Calculated properties

r2SCAN predicts that HfMnZn2 [I4/mmm] has a maximum local magnetic moment of 3.50 μB, a saturation magnetic polarisation Js of 0.00 T, an absolute DOS spin polarization at EF of 0.00 % and an E(lowest non-FM order) − E(FM) of -8 meV per magnetic atom. r2SCAN predicts that Sc7Si3 [P4/mmm] (remark: the magnetic order is undecided) has a maximum local magnetic moment of 0.33 μB, a saturation magnetic polarisation Js of 0.03 T, an absolute DOS spin polarization at EF of 26 % and an E(lowest non-FM order) − E(FM) of -2 meV per magnetic atom. r2SCAN predicts that MnNi4Be2Ga [P4/mmm] has a maximum local magnetic moment of 3.60 μB, a saturation magnetic polarisation Js of 0.00 T, an absolute DOS spin polarization at EF of 0.00 % and an E(lowest non-FM order) − E(FM) of -186 meV per magnetic atom. r2SCAN+U+rVV10 gives lithium cuprate (Li2CuO2) [Immm] a maximum local magnetic moment of 0.66 μB, a saturation magnetic polarisation Js of 0.00 T and an E(lowest non-FM order) − E(FM) of -3 meV per magnetic atom. Experimentally, Li2CuO2 (Immm) has an ordered moment of 0.963 μB (orthorhombic Immm, single crystal, for Cu, 2 K, single-crystal neutron diffraction) and a saturation moment per atom of 0.198 μB (single crystal, in a saturating field, 1.45 K, pulsed-field magnetization to 60 T). r2SCAN+U gives potassium tetrafluoroferrate(III) (KFeF4) [Pnma] a maximum local magnetic moment of 4.03 μB, a saturation magnetic polarisation Js of 0.00 T and an E(lowest non-FM order) − E(FM) of -87 meV per magnetic atom. HSE06 predicts that the lanthanum technetium oxide La2Tc3O9 [Imma] has a maximum local magnetic moment of 1.57 μB, a saturation magnetic polarisation Js of 0.00 T and an E(lowest non-FM order) − E(FM) of -242 meV per magnetic atom. r2SCAN gives the barium iridium oxide BaIr2O5 [P-1] (remark: the magnetic order is undecided) a maximum local magnetic moment of 0.29 μB, a saturation magnetic polarisation Js of 0.00 T, an absolute DOS spin polarization at EF of 0.00 % and an E(lowest non-FM order) − E(FM) of -3 meV per magnetic atom. r2SCAN predicts that the scandium iron silicide ScFeSi [P-62m] has a maximum local magnetic moment of 2.66 μB, a saturation magnetic polarisation Js of 0.00 T, an absolute DOS spin polarization at EF of 0.00 % and an E(lowest non-FM order) − E(FM) of -35 meV per magnetic atom. r2SCAN gives the gadolinium tungsten boride GdWB4 [P6/mmm] a maximum local magnetic moment of 6.95 μB, a saturation magnetic polarisation Js of 1.30 T, an absolute DOS spin polarization at EF of 23 % and an E(lowest non-FM order) − E(FM) of 7 meV per magnetic atom. r2SCAN gives the lutetium ruthenium oxide Lu2RuO6 [Pc] a maximum local magnetic moment of 0.80 μB, a saturation magnetic polarisation Js of 0.00 T and an E(lowest non-FM order) − E(FM) of -8 meV per magnetic atom. r2SCAN predicts that the manganese gallium silicide Mn2GaSi [P312] has a maximum local magnetic moment of 3.72 μB, a saturation magnetic polarisation Js of 0.99 T, an absolute DOS spin polarization at EF of 21 % and an E(lowest non-FM order) − E(FM) of -24 meV per magnetic atom. r2SCAN+U predicts that La14Cr14O39 [C2] has a maximum local magnetic moment of 2.67 μB, a saturation magnetic polarisation Js of 0.00 T and an E(lowest non-FM order) − E(FM) of -160 meV per magnetic atom. r2SCAN+U+rVV10 predicts that the vanadium molybdenum oxide V2MoO7 [Fmmm] has a maximum local magnetic moment of 0.72 μB, a saturation magnetic polarisation Js of 0.00 T and an E(lowest non-FM order) − E(FM) of -5 meV per magnetic atom. r2SCAN predicts that the scandium molybdenum nitride ScMo2N3 [Cmcm] has a maximum local magnetic moment of 0.42 μB, a saturation magnetic polarisation Js of 0.00 T, an absolute DOS spin polarization at EF of 0.00 % and an E(lowest non-FM order) − E(FM) of -7 meV per magnetic atom. r2SCAN predicts that the Zr-Co-Pd-Pb compound Zr4CoPd4Pb4 [P-43m] has a maximum local magnetic moment of 1.84 μB, a saturation magnetic polarisation Js of 0.00 T, an absolute DOS spin polarization at EF of 0.00 % and an E(lowest non-FM order) − E(FM) of -11 meV per magnetic atom. r2SCAN predicts that Ta2FeMnSr2Ba2O12 [P-4m2] has a maximum local magnetic moment of 3.82 μB, a saturation magnetic polarisation Js of 0.00 T and an E(lowest non-FM order) − E(FM) of -56 meV per magnetic atom. r2SCAN gives Ca2Fe2TaN5 [P21] a maximum local magnetic moment of 3.36 μB, a saturation magnetic polarisation Js of 0.00 T and an E(lowest non-FM order) − E(FM) of -437 meV per magnetic atom. r2SCAN predicts that the titanium manganese germanide Ti6MnGe [Cmc21] has a maximum local magnetic moment of 3.09 μB, a saturation magnetic polarisation Js of 0.00 T, an absolute DOS spin polarization at EF of 0.00 % and an E(lowest non-FM order) − E(FM) of -16 meV per magnetic atom. r2SCAN gives the gadolinium ruthenium oxide Gd3RuO6 [P21/c] (remark: the magnetic order is undecided) a maximum local magnetic moment of 6.85 μB, a saturation magnetic polarisation Js of 0.71 T and an E(lowest non-FM order) − E(FM) of -3 meV per magnetic atom. r2SCAN+U+rVV10 predicts that the nickel aluminum oxide Ni2Al2O5 [Pmma] has a maximum local magnetic moment of 1.67 μB, a saturation magnetic polarisation Js of 0.00 T and an E(lowest non-FM order) − E(FM) of -92 meV per magnetic atom. r2SCAN+rVV10 gives Mn3S4 [Cmmm] a maximum local magnetic moment of 4.09 μB, a saturation magnetic polarisation Js of 0.00 T, an absolute DOS spin polarization at EF of 0.00 % and an E(lowest non-FM order) − E(FM) of -24.9 meV per magnetic atom. r2SCAN+rVV10 predicts that VOSe [C2/m] has a maximum local magnetic moment of 1.46 μB, a saturation magnetic polarisation Js of 0.00 T, an absolute DOS spin polarization at EF of 0.00 % and an E(lowest non-FM order) − E(FM) of -34 meV per magnetic atom. r2SCAN+U predicts that YNiNbO5 [C2/m] has a maximum local magnetic moment of 1.66 μB, a saturation magnetic polarisation Js of 0.00 T and an E(lowest non-FM order) − E(FM) of -69.4 meV per magnetic atom. r2SCAN+rVV10 gives pyrite-type nickel diselenide [Pa-3] a maximum local magnetic moment of 1.19 μB, a saturation magnetic polarisation Js of 0.00 T, an absolute DOS spin polarization at EF of 0.00 % and an E(lowest non-FM order) − E(FM) of -124.9 meV per magnetic atom.